Benchmark for C5H7Cl4N2Sb (P21/c)

Volume
- calculated, r²SCAN+rVV10: 13.88 Å³/atom
- lab: 14.32 Å³/atom (200 K, diffraction)